Computed values

crystal  space group  system  functional  remark  result  measured
fluorite-type PtSn$_{2}$  Fm$\bar{3}$m, no. 225  under biaxial strain of +1.2% in the (110) plane  OFR2  -  density of states within about 0.2 eV of the Fermi level 0.343 states/eV per atom; mean Fermi velocity 8.697 10⁵ m/s; energy relative to the unstrained cell 2.701 meV/atom; mean in-plane stress, positive in tension 1.639 GPa  -
MgCd2Be2Te5  I-4m2  -  DFT-PBEsol  -  mean electron mass 0.15 electron masses  -
A15 Mo3Pt  Pm-3n  -  DFT-r2SCAN  -  density 12.92 g/cm³; mean distance to the nearest neighbour 2.568 Å; lattice constant a 4.989 Å; mean distance from Pt to its 12 nearest neighbours 2.789 Å  a = 4.987 Å
Cs$_{3}$LaSc$_{2}$S$_{6}$  Cm, no. 8  -  DFT (LDA)  -  calculated band gap 1.83 eV  -
ordered Sc$_{0.5}$In$_{0.5}$N  P3m1, no. 156  under 8 GPa  DFT-r2SCAN  -  lattice constant a 3.531 Å; lattice constant c 5.258 Å; density 5.493 g/cm³; mean distance to the nearest neighbour 2.093 Å; shortest distance from In to its first shell of neighbours 2.118 Å; longest distance from In to its first shell of neighbours 2.159 Å  -
Li$_{3}$YAs$_{2}$  P$\bar{3}$m1, no. 164  -  DFT-HSE06  -  calculated smallest direct gap 1.817 eV  -
Zr2Ge  P4/nmm  -  DFT-HSE06  -  volume 20.0 Å³ per atom  -
CdHgZn2Se4  P-42m  +3% shear strain between [110] and [001]  DFT-HSE06  -  calculated band gap 1.26 eV  -
YGaO$_{3}$  R3c, no. 161  -  EV93  -  mean electronic relative permittivity 4.348; long-wavelength refractive index (mean over directions) 2.085; birefringence (extraordinary less ordinary index) -0.068  -
FeRh$_{4}$Ge$_{3}$  P4/mmm, no. 123  in the FeCo$_{4}$Ge$_{3}$ lattice  DFT-r2SCAN  without LO-TO splitting  top optical phonon 289 cm⁻¹  -
Au2HgGeS2Te2  Fmm2  -  WC  -  lowest optical phonon at the zone centre (negative if imaginary) -32.12 cm⁻¹  -
ScGaN2  Pmn21  on the lattice of ScInN2  DFT-HSE06  -  calculated smallest direct gap 2.980 eV  -
NbNi$_{2}$Al  P6$_{3}$/mmc, no. 194  -  SevenNet-0 (machine-learned potential)  without LO-TO splitting  top optical phonon 331 cm⁻¹  -
WP2  Cmc21  +6.75% shear strain between [010] and [100]  DFT-HSE06  -  density of states within about 0.2 eV of the Fermi level 0.136 states/eV per atom  -
Tl$_{2}$PbGeBr$_{6}$  R3, no. 146  -  SevenNet-l3i5 (machine-learned potential)  -  bulk modulus 6 GPa  -
SrSi2  P63mc  -  DFT-r2SCAN  -  volume 24.3 Å³ per atom  SrSi2 (P4132): volume = 23.26 Å³/atom (diffraction)
HfTi2SiO8  Cmm2  at 1.5 GPa  DFT-r2SCAN  -  calculated band gap 2.13 eV  -
ordered Cd$_{0.6}$Hg$_{0.4}$Se  I$\bar{4}$m2, no. 119  +1% uniaxial deformation along [100]  MACE-MPA-0+D3(BJ) (machine-learned potential)  without LO-TO splitting  top optical phonon 185 cm⁻¹  -
Cu3In3SeS5  P31m  -  rev-vdW-DF2  doubtful: it includes the strain energy of another functional's geometry  energy of formation -0.47 eV per atom  -
aluminium trichloride  R-3  at 1.5 GPa  HSE06+D3  -  calculated smallest direct gap 7.002 eV  -
calcium disulfide (CaS$_{2}$)  I4/mcm, no. 140  -  DD-r2SCANH  -  calculated band gap 2.65 eV  -
Rb$_{2}$K$_{2}$BeAsP  R3m, no. 160  -  DFT (LDA)  -  calculated smallest direct gap 0.445 eV  -
HfCoZn  Cmcm, no. 63  uniaxial strain ∥ [100]: +1.5%, transverse dimensions constant  SevenNet-l3i5 (machine-learned potential)  -  lowest optical phonon at the zone centre (negative if imaginary) 88.64 cm⁻¹  -
ZrHf$_{2}$CuN  P4/mmm, no. 123  -  DFT-PBEsol  -  calculated band gap 0.00 eV  -
As3O4I  P4/mmm  -  DFT-r2SCAN  -  density 5.784 g/cm³; mean distance to the nearest neighbour 2.233 Å; lattice constant a 3.638 Å; lattice constant c 9.018 Å; mean distance from the As site to its first shell of neighbours 2.149 Å  -
HfAlC$_{2}$  P4/mmm, no. 123  -  DFT-HSE06  -  volume 11.4 Å³ per atom  -
YGaH6  R-3m  on the lattice of YRhH6  DFT (LDA)  -  density of states within about 0.2 eV of the Fermi level 0.104 states/eV per atom  -
Ba2CoGa  R3m  +1% uniaxial strain along [11-20], other dimensions held  DFT-PBEsol  doubtful  mean Fermi velocity 2.053 10⁵ m/s  -
Ba3CdO4  Cmmm  on the lattice of Ba3SrO4  SOGGA  without LO-TO splitting  top optical phonon 403 cm⁻¹  -
Ba$_{2}$SrNAs  P4/mmm, no. 123  -  DFT (LDA)  -  lowest optical phonon at the zone centre (negative if imaginary) -97.50 cm⁻¹  -
Mg$_{2}$Ga$_{2}$O$_{5}$  R3m, no. 160  -  DFT-PBEsol  doubtful  hole mass (harmonic mean over directions) 3.026 m_e  -
TaW$_{3}$  P4/mmm, no. 123  -  DFT-HSE06  -  density of states within about 0.2 eV of the Fermi level 0.286 states/eV per atom; mean Fermi velocity 8.645 10⁵ m/s  -